When MoReS4 (Cm) is calculated with HSE06+D3(BJ), the calculated band gap is 0.83 eV.

We ran PBEsol+DMFT on MnSn2 (I4/mcm) and found that its largest lasting magnetic moment of any d shell in the paramagnetic regime is 2.179 μ_B and its maximum instantaneous local moment of a d shell is 2.757 μ_B.

When Zr substituting for Ca (12-fold site) in Ca3Pd9B2Sn (P-3m1) (1 in 6) is calculated with r²SCAN, the lattice parameter a is 5.833 angstrom, the lattice parameter c is 9.039 angstrom, the mean dopant–neighbour distance over the 12 closest atoms is 2.880 angstrom and the change in cell volume per atom is -0.381 %.

When the TiAl3-type Ni3Ta (100) surface (film 7.2 angstroms in thickness) is calculated with HSE, the mean density of states in a window of roughly ±0.2 eV centred on E_F is 0.467 states/eV per atom.

We ran r²SCAN on Ti4TaCo3 (P4/mmm) and found that its mean density of states in a window of roughly ±0.4 eV centred on E_F is 1.050 states/eV per atom.

When Ti substituting for V (site 4 of 4) in V15Rh (Pm-3m) (1 in 30) is calculated with r2SCAN+SOC, the mean density of states in a window of roughly ±0.4 eV centred on E_F is 1.390 states/eV per atom.

We ran WC on an In_{Nb} center in double perovskite AlNbO6Sr2 (1/4 substitution) (remark: doubtful: it includes the strain energy of another functional's geometry) and found that its substitutional energy is 8.91 eV.

We ran DFT-LDA on Li substituting for Zn in MgZnO2 (I-42d) (under +0.75% of biaxial strain in the (001) plane, 12.5% Li) (remark: doubtful: the moment doesn't fit the electron count, so bands are partly filled on this k-mesh) and found that its net spin magnetisation per cell is 0.815 μ_B and its maximum local spin moment is 0.069 μ_B.

We ran PET-OMat-S (machine-learned potential) on the SbScTe3 (010) surface (Pnma, No. 62) (film 6.3 angstroms in thickness) and found that its surface energy per unit area is 0.45 J m-2.

We ran GGA-PBEsol on the Mo5TiV6 (010) surface (Cmmm, No. 65) (film 6.5 angstroms in thickness) and found that its calculated band gap is 0.00 eV.

When a Sb_{Ge} center (site 4 of 5) in C6Ge5Si3 (Cm, No. 8) (1/15 substitution) is calculated with HSE03, the mean density of states in a window of roughly ±0.4 eV centred on E_F is 0.126 states/eV per atom.

When a neutral Ba_{Sr} center in AtBaBiSr (R3m, No. 160) (28-atom supercell, elemental reference states) is calculated with GGA-PBEsol, the defect formation enthalpy ΔH_f is -0.15 eV.

We ran HSE on a neutral V_{S} center (site 4 of 6) in Cd5PbS6 (Pm, No. 6) (24 atoms per supercell) and found that its calculated largest eigenvalue gap in the neighborhood of the Fermi level is 1.899 eV and its calculated HOMO-LUMO gap is 1.899 eV.

When LaNi9Y2 (R-3m, No. 166) is calculated with r²SCAN, the mean atomic volume is 14.4 A^3/atom.

When TaW3Mo2 (P4/mmm) is calculated with EAM (force field), the elastic modulus C44 is 128.2 GPa, the Hill-averaged Poisson ratio is 0.295, the polycrystalline longitudinal sound velocity is 5.224 km s⁻¹, the polycrystalline transverse sound velocity is 2.817 km s⁻¹ and the Debye temperature derived from elastic moduli is 370.5 K.

We ran HSE on Ir substituting for Bi in Bi2Si3O9 (P63/m) (1 in 4) and found that its calculated largest eigenvalue gap in the neighborhood of the Fermi level is 3.456 eV and its calculated HOMO-LUMO gap is 3.456 eV.

When Al3N4Y (Pm-3m, No. 221) is calculated with GGA-PBEsol, the electron effective mass m* is 0.33 m_0.

When a Ge_{Sn} center in CaPd2Sn (P6_3/mmc, No. 194) (1/8 substitution) is calculated with rev-vdW-DF2 (remark: doubtful: it includes the strain energy of another functional's geometry), the substitutional energy is 0.08 eV.

We ran SevenNet-l3i5 (machine-learned potential) on a neutral v_{S} center (site 3 of 4) in Hf3S8V (P2/m, No. 10) (24-atom supercell, elemental reference states) (remark: doubtful: it includes the strain energy of another functional's geometry) and found that its defect formation enthalpy ΔH_f is 3.17 eV.

When a Sn_{Ge} center in Cu3Ga4GeSr2 (P-4m2, No. 115) (1/4 substitution) is calculated with DFT-LDA, the mean density of states in a window of roughly ±0.4 eV centred on E_F is 0.398 states/eV per atom.

We ran GGA-PBEsol on Ti2CrMnO8 (Cm) and found that its mean atomic volume is 11.2 A^3/atom.

We ran vdW-DF-cx on a neutral Pd_{i} center in LuPd2Si2 (I4/mmm, No. 139) (25 atoms per supercell) and found that its mean density of states in a window of roughly ±0.4 eV centred on E_F is 0.449 states/eV per atom.

When H4PdRb2 (I4/mmm, No. 139) is calculated with GGA-PBEsol, the G_VRH is 6.65 GPa, the polycrystalline Young's modulus (Hill) is 17.27 GPa, the elastic modulus C11 is 20.88 GPa, the elastic modulus C12 is 9.62 GPa and the elastic modulus C13 is 9.75 GPa.

When inverse perovskite Ba3PbO (Pm-3m) is calculated with GGA-PBEsol, the mean atomic volume is 31.7 A^3/atom. In the lab, Ba3PbO (Pm-3m) shows a volume of 32.54 Å³/atom (diffraction).

When a neutral V_{O} center (site 4 of 4) in IO2 (P2_1/c, No. 14) (24 atoms per supercell) is calculated with HSE06+D3(BJ), the calculated largest eigenvalue gap in the neighborhood of the Fermi level is 2.433 eV and the calculated HOMO-LUMO gap is 2.433 eV.

We ran GGA-PBEsol on the Fe2GePY (100) surface (I4mm, No. 107) (film 3.9 angstroms in thickness) and found that its surface energy per unit area is 2.04 J m-2.

We ran r2SCAN+rVV10 on Zn substituting for Ag in Y2CrAgC (P4/mmm) (1 in 6) and found that its mean density of states in a window of roughly ±0.4 eV centred on E_F is 0.394 states/eV per atom, its spin polarisation of the electronic states near the Fermi level is -4.77 %, its net spin magnetisation per cell is 15.27 μ_B and its maximum local spin moment is 2.488 μ_B.

We ran rev-vdW-DF2 on a Rb_{Ba} center in BaCaCuO3 (P-1, No. 2) (1/6 substitution) and found that its mean density of states in a window of roughly ±0.4 eV centred on E_F is 0.105 states/eV per atom.

We ran HSE12s on a neutral V_{Pd} center (site 2 of 4) in In2LaPd9 (P4/mmm, No. 123) (24 atoms per supercell) and found that its mean density of states in a window of roughly ±0.4 eV centred on E_F is 0.277 states/eV per atom.

When C3GeSi8 (Pmm2, No. 25) is calculated with WC, the mean density of states in a window of roughly ±0.4 eV centred on E_F is 0.118 states/eV per atom.

We ran r²SCAN on a Cd_{Sc} center (site 1 of 2) in Lu3O6Sc (R-3, No. 148) (1/4 substitution) and found that its lattice parameter a is 9.320 angstrom, its lattice parameter c is 10.88 angstrom, its mean dopant–neighbour distance over the 6 closest atoms is 2.217 angstrom and its change in cell volume per atom is 1.088 %.

When Ti3InS6 (R-3) is calculated with r2SCAN+D3(BJ)-ATM, the formation energy is -1.45 eV atom⁻¹.